DFT results

Formula  Symmetry  System  Functional  Remark  Result  lab value
MgInAlO4  R3m, No. 160  +1.6% biaxial strain in the (0001) plane  DFT-PBE  -  calculated band gap 2.58 eV  -
ScYAlN3  Imm2, No. 44  -  SevenNet-l3i5 (machine-learned potential)  without LO-TO splitting  maximum zone-center phonon frequency (no LO-TO splitting) 627 cm⁻¹  -
calcite-type MgCO3  -  -  MACE-MPA-0 (machine-learned potential)  -  K0 107 GPa  bulk modulus 114 GPa (magnesite, single crystal, 298 K, adiabatic)
calcite-type VBO3  -  -  DFT-PBE  -  electronic DOS in a window of about ±0.2 eV centered on the Fermi energy 0.417 states/eV per atom; spin polarization around the Fermi energy 100 %; G_VRH 93.86 GPa; Hill-averaged Young's modulus 241.4 GPa; elastic stiffness c11 374.2 GPa; elastic stiffness c12 147.9 GPa  -
cuprite (Cu2O)  -  +3% uniaxial strain along [111], other dimensions held  PET-OMat-S (machine-learned potential)  -  strain energy Es 3.530 meV/atom; uniaxial tensile stress (negative in compression) 2.738 GPa  -
TiSi3C4  R3m, No. 160  -  PET-OMAD-S+D3(BJ) (machine-learned potential)  -  ΔEf -0.18 eV atom⁻¹  -
2H-WSe2  P63/mmc  +2% biaxial strain in the (0001) plane, other dimensions held  PET-OMat-S+D3(BJ) (machine-learned potential)  without LO-TO splitting  maximum zone-center phonon frequency (no LO-TO splitting) 299 cm⁻¹  unstrained WSe2 (P63/mmc): highest zone-centre phonon 310 cm⁻¹ (resonant Raman scattering)
Ta2CrC3  P-3m1, No. 164  -  WC  -  electronic DOS in a window of about ±0.2 eV centered on the Fermi energy 0.384 states/eV per atom; spin polarization around the Fermi energy 19.65 %; largest atomic spin magnetic moment 1.619 μB  -
InAlN2  P3m1, No. 156  -  PW91  -  calculated Eg (direct) 1.023 eV  Al0.5In0.5N (alloy, wurtzite, P63mc): optical gap 2.56 eV (film, sputtered on sapphire, degenerate n-type 10^20-10^21 cm-3, Burstein-Moss shifted)
VSnSe4  -  2D form, +1% uniaxial strain along a shortest lattice vector  DFT-PBEsol  doubtful  spin polarization around the Fermi energy 45.25 %; largest atomic spin magnetic moment 0.762 μB  -
HfSnS2Se2  -  2D form  DFT-HSE06  -  calculated Eg (direct) 1.042 eV  -
LiLaPbP2  Pmmm, No. 47  -2.25% biaxial strain in the (001) plane, other dimensions held  DFT-PBE  doubtful  strain energy Es 11.90 meV/atom  -